Simulation summary

| Formula | Space group | System | Theory | Result | measured |
|---|---|---|---|---|---|
| Pb₂SbVO₆ | #25 | - | HSE06 hybrid DFT | magnetic moment per atom 0.13 Bohr magnetons per atom | - |
| AuTe₂I | #51 | +1.5% biaxial strain in the (010) plane | GGA-PBEsol | E(ε) − E(0) 2.394 meV per atom; average of the two in-plane principal stresses (tension taken as positive) 0.876 GPa | - |
| α-cristobalite SiO₂ | #92 | - | GGA-PBE | average volume per atom 15.4 Å³ per atom | volume = 14.36 Å³/atom (301 K, diffraction) |
| KLuS₂ | #166 | -3% biaxial strain in the (10-10) plane | GGA-PBEsol | E(ε) − E(0) 14.60 meV per atom; average of the two in-plane principal stresses (tension taken as positive) -3.394 GPa | - |
| ZrS₂ | #29 | - | rev-vdW-DF2 | reciprocal of the direction-averaged inverse hole effective mass 0.379 m_0 | - |
| CaMg₄Sc | #187 | - | revPBE | average volume per atom 26.3 Å³ per atom | - |
| PtCuAl₄ | #123 | - | SevenNet-l3i5 (machine-learned potential) | lowest q = 0 optical phonon frequency ν_opt (minus sign if imaginary) -67.74 cm^-1 | - |
| WTeSe | - | freestanding sheet | GGA-PBEsol | theoretical E_g (direct) 1.430 eV | - |